PtO2, sheet, two layers, turned 180°, O over a deeper O
functional: HSE06@PBE
ionization energy: 8.17 eV

AlGaAsSb [Pm], 3 + 3 superlattice
functional: PET-OMat-S (machine-learned potential)
formation energy: -0.24 eV/atom

orthorhombic AsIn$_4$N$_2$Sb [Pmm2], 1 + 1 superlattice
functional: MACE-MPA-0 (machine-learned potential)
volume: 23.0 Å³/atom

HfZrS2Te2 [Pm]
functional: LDA
calculated band gap: 0.00 eV

monoclinic MoNbS$_4$ [Cm]
functional: optB88-vdW
density of states within about 0.4 eV of the Fermi level: 0.541 states/eV per atom

tetragonal NbRu$_2$Ti [P4/mmm]
functional: MACE-MPA-0 (machine-learned potential)
formation energy: -0.49 eV/atom

monoclinic CdMg$_3$S$_2$Se$_2$ [Cm], 1 + 1 superlattice
functional: r2SCAN
mean electron effective mass: 0.24 m_e

tetragonal AuPt [P4/mmm], 1 + 1 superlattice
functional: PBE
Drude plasma energy (mean over directions): 6.694 eV
Drude plasma energy (in the basal plane): 6.880 eV
Drude plasma energy (along c): 6.306 eV
resistivity times mean free path, ρλ (mean over directions): 7.838 10⁻¹⁶ Ω m²
resistivity times mean free path, ρλ (in the basal plane): 7.190 10⁻¹⁶ Ω m²
resistivity times mean free path, ρλ (along c): 9.565 10⁻¹⁶ Ω m²

hP12-B$_2$W [P6$_3$/mmc]
functional: PBEsol
lattice constant a: 3.005 Å
lattice constant c: 13.95 Å
density: 12.52 g/cm³
mean distance to the nearest neighbour: 1.935 Å
mean distance from W to its 10 nearest neighbours: 2.337 Å
observed: a = 2.986, c = 13.887 Å (polycrystal, Guinier X-ray powder diffraction); B2W (hexagonal): density = 12.75 g/cm³

trigonal Au$_2$GeSnY$_2$ [P3m1], 2 + 2 superlattice
functional: PBE
formation energy: -0.83 eV/atom

monoclinic PdPt$_3$Si$_4$ [Pm]
functional: AM05
remark: doubtful: it includes the strain energy of another functional's geometry
formation energy: -0.69 eV/atom

cubic FeNi$_6$Pt [Fm$\bar{3}$m], 1 + 1 superlattice
functional: PET-OMat-S (machine-learned potential)
bulk modulus: 185 GPa

BaSrZrTiO6 [Pmm2], 2 + 2 superlattice
functional: PBEsol
volume: 13.4 Å³/atom

S$_2$Sn, freestanding sheet, two layers, parallel, S over a deeper S
functional: HSE06
electron affinity: 5.00 eV

orthorhombic CoFeNiPd [Pmmm]
functional: PBEsol
density of states within about 0.4 eV of the Fermi level: 0.822 states/eV per atom
spin polarisation near the Fermi level: -53.20 %
largest spin moment on one atom: 2.851 μB

L12 Ni3Ge [Pm-3m]
functional: LDA
remark: doubtful
density of states within about 0.4 eV of the Fermi level: 0.584 states/eV per atom

Se$_2$Sn, freestanding sheet, two layers, parallel, Se over a deeper Se
functional: r²SCAN+D3(BJ)
electron affinity: 5.28 eV

trigonal Se$_2$V [P$\bar{3}$m1]
functional: r²SCAN+rVV10
remark: not the ground state
calculated band gap: 0.00 eV

InGaSe2, sheet, two layers, turned 180°, Se over a hollow
functional: PBE+D3
calculated smallest direct gap: 0.987 eV

orthorhombic As$_2$LaRh$_2$Y [Pmm2], 2 + 2 superlattice
functional: PBEsol
density of states within about 0.4 eV of the Fermi level: 0.568 states/eV per atom

trigonal ordered AlSb$_{0.25}$As$_{0.75}$ [P3m1]
functional: r2SCAN
mean electron effective mass: 0.17 m_e

FeNiSeTe [P-6m2], 2 + 2 superlattice
functional: RPBE
density of states within about 0.4 eV of the Fermi level: 0.988 states/eV per atom
spin polarisation near the Fermi level: -34.81 %
largest spin moment on one atom: 2.340 μB

paraelectric SbSI [Pnma]
functional: r²SCAN+D3(BJ)
lattice constant a: 8.643 Å
lattice constant b: 4.081 Å
lattice constant c: 10.25 Å
density: 5.160 g/cm³
mean distance to the nearest neighbour: 2.687 Å
mean distance from Sb to its 3 nearest neighbours: 2.621 Å
observed: a = 8.533, b = 4.104, c = 10.142 Å (powder, 300 K, synchrotron XRD, on the paper's own axes), density = 5.33 g/cm³ (308 K, X-ray)

orthorhombic CdSeTeZn [Pmm2], 3 + 3 superlattice
functional: PBEsol
hole mass (harmonic mean over directions): 0.153 m_e